{"formula": "GaAu4Ca2Ge3", "sg": "P-4m2, #115", "case": "+1% uniaxial strain along [001], other dimensions held", "xc": "r2SCAN-L", "mean density of states in a window of roughly ±0.2 eV centred on E_F [states/eV per atom]": 0.416}
{"formula": "NbTiTe", "sg": "P4/nmm, #129", "xc": "LDA", "remark": "doubtful: it includes the strain energy of another functional's geometry", "formation energy per atom [eV per atom]": -0.5}
{"formula": "zinc-blende GaN", "case": "+1.6% uniaxial strain along [110]", "measured": "unstrained GaN (P63mc): volume 11.52 Å³/atom (diffraction)", "xc": "Stillinger-Weber (force field)", "volume [Å^3/atom]": 12}
{"formula": "CdPb4Se5", "sg": "Immm, #71", "xc": "PET-OMat-S (machine-learned potential)", "volume [Å^3/atom]": 29}
{"formula": "Cu3AsSe4", "sg": "P-43m, #215", "measured": "Cu3AsSe4 (I-42m): formation enthalpy -157.2 kJ/mol (298 K, EMF)", "xc": "r2SCAN+D3(BJ)", "remark": "doubtful: it includes the strain energy of another functional's geometry", "formation energy per atom [eV per atom]": -0.2}
{"formula": "Co4AgTi5", "sg": "P4/mmm", "xc": "PBEsol", "Voigt–Reuss–Hill shear modulus [GPa]": 50.23, "E_VRH [GPa]": 136.6, "elastic stiffness constant C11 [GPa]": 220.5, "elastic stiffness constant C12 [GPa]": 130.8, "elastic stiffness constant C13 [GPa]": 136.1, "elastic stiffness constant C33 [GPa]": 209.5}
{"formula": "K4CdZnSn2", "sg": "Cm", "xc": "PBEsol", "volume [Å^3/atom]": 35}
{"formula": "ordered LuTe0.5S0.5", "sg": "R-3m, #166", "xc": "PBEsol", "mean density of states in a window of roughly ±0.2 eV centred on E_F [states/eV per atom]": 0.349, "mean magnitude of the group velocity on the Fermi surface [10⁵ m/s]": 3.954, "Voigt–Reuss–Hill shear modulus [GPa]": 38.07, "E_VRH [GPa]": 99.69, "elastic stiffness constant C11 [GPa]": 133.3, "elastic stiffness constant C12 [GPa]": 59.40}
{"formula": "Ni2Co5Ge4", "sg": "P3m1, #156", "xc": "MACE-MPA-0 (machine-learned potential)", "elastic stiffness constant C44 [GPa]": 50.77, "Hill-averaged Poisson ratio": 0.342, "longitudinal acoustic velocity (polycrystalline average) [km s⁻¹]": 5.287, "transverse sound velocity v_t of the polycrystalline aggregate [km s⁻¹]": 2.589, "Debye temperature from elastic wave velocities [K]": 374.4}
{"formula": "La2OS2", "sg": "P4/nmm, #129", "xc": "HSE06+D3(BJ)", "m_e* [m_0]": 0.42}
{"formula": "α-B", "case": "+2.4% biaxial strain in the (11-20) plane, other dimensions held", "measured": "unstrained B (β-rhombohedral, R-3m): electron mass 4.5 m_e", "xc": "GLLB-SC", "m_e* [m_0]": 0.55}
{"formula": "filled beta-cristobalite-type TaCsN2", "sg": "Fd-3m, #227", "xc": "TASK", "median energy of optical excitations [eV]": 6.564}